First-principles data

At the N12 level, Zn3SiO (Imma) (remark: doubtful: it includes the strain energy of another functional's geometry) shows an enthalpy of formation of -0.22 eV/atom.
According to DFT-PBEsol, Cr2Ir2C (chromium iridium carbide) (R-3m) has an enthalpy of formation of -0.21 eV/atom.
According to SevenNet-l3i5 (machine-learned potential), ZrPt6Ag (Cmmm) (Cmmm order) has an enthalpy of formation of -0.54 eV/atom.
At the PET-OMat-S (machine-learned potential) level, HfTi5Si4 (hafnium titanium silicide) (P4/m) shows an enthalpy of formation of -0.75 eV/atom.
According to DFT-r2SCAN, CoPt3 (Cmmm) has an enthalpy of formation of -0.12 eV/atom.
At the DFT-r2SCAN level, Ga3AlPSb3 (R3m) shows an enthalpy of formation of -0.26 eV/atom.
According to MS-PBEl, SbVO4 (I41/a) (remark: doubtful: it includes the strain energy of another functional's geometry) has an enthalpy of formation of -1.74 eV/atom.
At the RPA@PBEsol level, B2 TaMo (remark: doubtful: it includes the strain energy of another functional's geometry) shows an enthalpy of formation of -0.20 eV/atom.
At the DFT (LDA) level, ScGeTaO6 (P4_2nm) (remark: doubtful: it includes the strain energy of another functional's geometry) shows an enthalpy of formation of -3.00 eV/atom.
At the DFT-r2SCAN level, K2Se5 (potassium selenide) (C2/m) shows an enthalpy of formation of -0.69 eV/atom.
According to DFT-r2SCAN, InGa4AlSb6 (indium gallium aluminum antimonide) (Pmm2) has an enthalpy of formation of -0.23 eV/atom.
According to LAK, Y6LuGaO (yttrium lutetium gallium oxide) (F-43m) (remark: doubtful: it includes the strain energy of another functional's geometry) has an enthalpy of formation of -0.73 eV/atom.
According to MACE-MPA-0 (machine-learned potential), intermetallic Ta2CrMo (P4/mmm) has an enthalpy of formation of -0.09 eV/atom.
According to DFT-r2SCAN, intermetallic RuCoCuAl (P4mm) has an enthalpy of formation of -0.09 eV/atom.
At the DFT-PBEsol level, intermetallic LaCu2Ga (R-3m) shows an enthalpy of formation of -0.33 eV/atom.
According to DFT-PBEsol, Cu4InSn2Sb (copper indium tin antimonide) (I4/mmm) has an enthalpy of formation of 0.20 eV/atom.
At the DFT-PBEsol level, Sr3CdSb2O9 (P-3m1) shows an enthalpy of formation of -2.11 eV/atom.
According to DFT-HSE06, intermetallic Rb2K2ZnBi2 (R-3m) has an enthalpy of formation of -0.42 eV/atom.
At the DFT-HSE06 level, intermetallic Pt7Ni (Fm-3m) (remark: doubtful: the run may have ended in a false, metastable or unconverged electronic or spin state) shows an enthalpy of formation of -0.11 eV/atom.
At the TM level, C8H6S2 (P2_1/c) (remark: doubtful: it includes the strain energy of another functional's geometry) shows an enthalpy of formation of 0.02 eV/atom.
Experiment gives U3Si (I4/mcm) a formation enthalpy of -100 kJ/mol, or -0.27 eV/atom (fluorine bomb calorimetry). At the DFT-HSE06 level, U3Si (uranium silicide) (I4/mmm) shows an enthalpy of formation of -0.28 eV/atom.
At the DFT-PBEsol level, SrCdF4 (strontium cadmium fluoride) (I4_1/a) shows an enthalpy of formation of -3.03 eV/atom.
At the r2SCAN-L level, Nb6AgPd3 (Amm2) (remark: doubtful: it includes the strain energy of another functional's geometry) shows an enthalpy of formation of -0.15 eV/atom.
At the DFT-PBEsol level, intermetallic Y2Cu2Ga (Cmmm) shows an enthalpy of formation of -0.42 eV/atom.